Simulation summary

| compound | symmetry | case | method | remark | result | experimental value |
|---|---|---|---|---|---|---|
| niobium diarsenide | C2/m, #12 | biaxial ε∥ = -1.5%, (100) plane | HSE | - | calculated band gap 0.00 eV | unstrained NbAs2 (C2/m): band gap = 0 eV (a metal, no gap) |
| AlIrFeTa | F-43m, #216 | - | HSE | - | lowest optical phonon at the zone centre (negative if imaginary) 163.6 cm⁻¹ | - |
| InTlRb2Br4 | P2/m, #10 | - | WC | - | calculated band gap 2.66 eV | - |
| PbLi2GeS4 | I-42m, #121 | - | DFT-LDA | doubtful: it includes the strain energy of another functional's geometry | energy of formation -0.92 eV per atom | - |
| ordered La2Se1.5S1.5 | Pmc21, #26 | - | r²SCAN | - | volume 26.9 Å³ per atom | - |
| NiPtCo | Imm2, #44 | - | HSE | - | energy of formation -0.35 eV per atom | - |
| Sn3Ge2Pb | I-4m2, #119 | - | WC | - | density of states within about 0.2 eV of the Fermi level 0.145 states/eV per atom | - |
| Sr3CdC4N8 | R-3m | - | PET-OMAD-S (machine-learned potential) | - | volume 15.8 Å³ per atom | - |